DFT results

cubic Cu7Al in Fm-3m / r2SCAN / formation enthalpy: -0.09 eV per atom
monoclinic HAsO3 in C2/c / r2SCAN+D4 / mass per unit volume: 4.39 g/cm³ / signed distance to the hull of all other phases (positive above): 21 meV atom⁻¹
2H-CuAlO2 in P6_3/mmc / HSE06 / net spin moment: 0.00 μB/atom
monoclinic TcIn15Al16Sb31Te in Cm / r2SCAN+rVV10 / mass per unit volume: 5.04 g/cm³ / E_coh: 3.23 eV per atom
monoclinic K3Mg2SbO6 in C2/m / G₀W₀@r2SCAN / bandgap calculated with G0W0: 6.16 eV
monoclinic Tl4In3AlS8 in Cc / r2SCAN+rVV10 / theoretical Eg: 2.19 eV
triclinic Cu6Zn7Al4Se16 in P1 / HSE06 / theoretical Eg: 1.77 eV
monoclinic TbGeSe3 in P2_1/c, (100) surface / r2SCAN+D4 / specific surface energy: 0.25 J/m2
ilmenite-type NaNbO3 / HSE06 / cell volume per atom: 12.9 Å3/atom; vs experiment: volume 12.83 Å³/atom (diffraction)
monoclinic IrPtGe2 in P2_1/m, (011) surface, slab: large / r2SCAN / r²SCAN adsorption energy of H: -0.40 eV / r²SCAN adsorption energy of S: -0.75 eV / hydrogen adsorption energy minus sulfur adsorption energy with the r2SCAN meta-GGA functional: 0.35 eV
MgAl6GeP8 in Pm / HSE06 / theoretical Eg: 2.15 eV
monoclinic Ge2VO6 in C2/c / r2SCAN+U / net spin moment: 0.11 μB/atom
orthorhombic Ir2Ga in Pbam, V_Ir^{0} / r2SCAN / change in total supercell magnetisation on introducing a vacancy: 0.00 Bohr magnetons
tetragonal BaLaPd6 in P4/mmm / r2SCAN / mass per unit volume: 9.86 g/cm³ / signed distance to the hull of all other phases (positive above): 110 meV atom⁻¹ / E_coh: 4.38 eV per atom / N(EF): 0.28 per eV per atom
monoclinic Zr2Ta2C3 in C2/m / r2SCAN / mass per unit volume: 10.09 g/cm³ / signed distance to the hull of all other phases (positive above): 7 meV atom⁻¹ / E_coh: 8.03 eV per atom / N(EF): 0.29 per eV per atom
Mg2VB4 in R-3m / r2SCAN / formation enthalpy: -0.39 eV per atom
GdSb8(BF3)2(BF4)5F38 in Cm, (001) surface / r2SCAN+rVV10 / specific surface energy: 0.10 J/m2
monoclinic Ag11V12IF72 in Pm / r2SCAN / mass per unit volume: 3.87 g/cm³ / signed distance to the hull of all other phases (positive above): 17 meV atom⁻¹ / E_coh: 4.12 eV per atom
rhombohedral Co5Ga2As2 in R-3m / r2SCAN / theoretical Eg: 0.00 eV
monoclinic CaSi2O5 in P2_1/c / r2SCAN+rVV10 / cell volume per atom: 12.0 Å3/atom; vs experiment: CaSi2O5 (C2/c): volume 10.00 Å³/atom (diffraction)
orthorhombic LiTi2N3 in Cmcm / HSE06 / formation enthalpy: -1.47 eV per atom
triclinic Gd8AuGa7O24 in P-1 / r2SCAN (remark: the magnetic order is undecided) / site magnetic moment (max.): 6.87 Bohr magnetons / magnetization: 0.00 T / energy gain of the FM state over the most stable alternative spin configuration: -2 meV per magnetic atom
tetragonal Ta2Se in P4/nmm / rev-vdW-DF2 / mass per unit volume: 12.92 g/cm³ / signed distance to the hull of all other phases (positive above): -10 meV atom⁻¹ / N(EF): 0.65 per eV per atom
triclinic Ag2BiBrClF3 in P-1, (013) surface / r2SCAN / ionization potential (IP): 5.80 eV